Simulation summary

NbMn2CaO6 (P1, #1) was studied in r2SCAN+rVV10, where its magnetic moment per atom equals 0.10 Bohr magnetons per atom. BiTlInCs (R3m, #160) was studied in MACE-MPA-0 (machine-learned potential), where its elastic stiffness c11 equals 20.57 GPa, its elastic stiffness c12 equals 12.73 GPa, its elastic stiffness c13 equals 9.80 GPa, its elastic stiffness c33 equals 13.82 GPa and its elastic stiffness c44 equals 7.94 GPa. AlGaCu2S4 (P1, #1) was studied in GGA-PBEsol (remark: doubtful: it relaxed to a cell whose proportions differ from the given one's by over 8%), where its mean atomic volume equals 18.2 Å3/atom. Within PBEsol+DMFT, Ni2TaZrGe4 (P4mm, #99) is found to have a largest lasting magnetic moment of any d shell in the paramagnetic regime of 0.147 μB, a largest instantaneous d-shell magnetic moment of 1.002 μB and a quasiparticle mass enhancement 1/Z of 1.235. Within r²SCAN, Zn4SeTe2S (Cm, #8) (+0.8% uniaxial strain along [001]) is found to have a mean atomic volume of 24.8 Å3/atom. Within r2SCAN-L, LaGaPBi (C2221) (remark: doubtful) is found to have a density of states N(E) averaged over approximately E_F ± 0.2 eV of 0.038 states/eV per atom. Sn4Au4LaSr (P4mm, #99) was studied in r²SCAN (remark: doubtful: the k-mesh, or the interpolation on it, may be too coarse), where its density of states N(E) averaged over approximately E_F ± 0.2 eV equals 0.370 states/eV per atom. Within DFT-LDA, Rn (Fm-3m, #225) is found to have a conduction-band effective mass of 0.36 m_0. Within SevenNet-0+D3(BJ) (machine-learned potential), In2BiSb (P-4m2) is found to have a mean atomic volume of 36.7 Å3/atom. Within PBEsol+SOC, Sn2ZnNiU2 (P-6m2, #187) is found to have a magnetic moment per atom of 0.68 Bohr magnetons per atom. NiMnSrGe2 (C2, #5) was studied in HSE, where its density of states N(E) averaged over approximately E_F ± 0.4 eV equals 0.294 states/eV per atom, its DOS spin polarization near E_F equals 8.33 % and its largest on-site spin moment equals 4.250 μB. Within r2SCAN+D3(BJ), V2Se5 (Pmmn, #59) is found to have a mean atomic volume of 28.3 Å3/atom. Within evGW@r2SCAN, C3H5NTe2 (P-1, #2) (at 2 GPa) is found to have a theoretical band gap E_g of 3.77 eV. Within HSE, Ga4Ni2ScLu (Amm2, #38) is found to have a density of states N(E) averaged over approximately E_F ± 0.2 eV of 0.311 states/eV per atom. Within GGA-PBEsol, Al2InScN4 (P3m1, #156) (-1% uniaxial strain along [0001]) is found to have a mean strain normal to the load axis of 0.297 %. Within GGA-PBEsol, AuPd2V (R-3m, #166) is found to have a mean atomic volume of 14.8 Å3/atom. As2O3 (P6_3mc, #186) (at 12 GPa) was studied in HSE, where its theoretical band gap E_g equals 2.17 eV. In experiments on As2O3 (phase not stated) at ambient pressure, the band gap is 4.0 eV. In2Te2ClBr (Cm, #8) was studied in rVV10, where its min. optical phonon freq. at Γ (imag. as negative) equals 21.91 1/cm. AuGeSb (F-43m, #216) was studied in r²SCAN, where its density of states N(E) averaged over approximately E_F ± 0.2 eV equals 0.251 states/eV per atom and its average Fermi velocity equals 7.705 10⁵ m/s. Co8Cr (I4/mmm, #139) (+2.4% uniaxial strain along [100]) was studied in HLE17, where its theoretical band gap E_g equals 0.00 eV. In2CdGeP4 (I-42m, #121) (on the lattice of CdIn2GeAs4) was studied in GW (G0W0 from HSE06), where its theoretical smallest valence-to-conduction band gap at the same k-point equals 0.924 eV. Within HSE06+D3(BJ), IrAgCuBr6 (R3, #146) (-2.4% biaxial strain in the (0001) plane) is found to have a magnetic moment per atom of 0.11 Bohr magnetons per atom. ScMnBr5 (C2/c) was studied in GGA-PBEsol, where its mean atomic volume equals 31.8 Å3/atom. Zn3Pt2Ce (P6/mmm, #191) (-3% biaxial strain in the (0001) plane) was studied in TASK, where its density of states N(E) averaged over approximately E_F ± 0.2 eV equals 0.951 states/eV per atom, its DOS spin polarization near E_F equals 50.92 % and its largest on-site spin moment equals 0.535 μB. Y3In2N5 (Immm) was studied in HSE03, where its theoretical band gap E_g equals 1.58 eV. Within r²SCAN, MnPdHf (I4mm, #107) (remark: not the ground state) is found to have a bulk elastic modulus of 130 GPa. CuRu4 (Immm, #71) was studied in DFT-LDA, where its density of states N(E) averaged over approximately E_F ± 0.2 eV equals 1.043 states/eV per atom. TiVSnS6 (R3) was studied in rev-vdW-DF2, where its E_form equals -0.91 eV/atom. Within GGA-PBEsol, Re3Ge (I4/mmm, #139) (remark: doubtful: the cell is unstable against strain in DFT) is found to have an elastic stiffness c11 of 299.8 GPa, an elastic stiffness c12 of 366.9 GPa, an elastic stiffness c13 of 284.9 GPa, an elastic stiffness c33 of 367.7 GPa and an elastic stiffness c44 of 78.24 GPa. Within r2SCAN+rVV10, C20H18 (C2, #5) (+3.6% biaxial strain in the (001) plane) is found to have a mean atomic volume of 8.9 Å3/atom. Measurements on unstrained C20H18 (C2) find a volume of 9.16 Å³/atom (130 K, diffraction). CaTa2O6 (C2/m) was studied in GGA-PBEsol, where its mean atomic volume equals 13.7 Å3/atom. When CaTa2O6 (Pnma) is measured, the volume is 12.41 Å³/atom (diffraction). Fe2CuAuO4 (P-6m2, #187) (+2.4% biaxial strain in the (0001) plane, other dimensions held) was studied in PET-OMat-S (machine-learned potential), where its elastic strain energy equals 11.30 meV per atom and its average in-plane normal stress (+ tensile, − compressive) equals 5.769 GPa.